When MnNaP (space group No. 129) is calculated with HSE06, the maximum local spin moment is 2.600 μ_B. As measured, MnNaP (P4/nmm) has an ordered moment of 3.63 μB (for Mn, at 15 K, by neutron diffraction). We ran PBE+D3(BJ) on Cu5Zn3O8 (space group No. 99) and found that its maximum local spin moment is 0.132 μ_B. When a sheet of CrSiTe3 is calculated with LDA, the maximum local spin moment is 3.434 μ_B. We ran PBE on Mn4MgGe (space group No. 26) and found that its maximum local spin moment is 2.890 μ_B.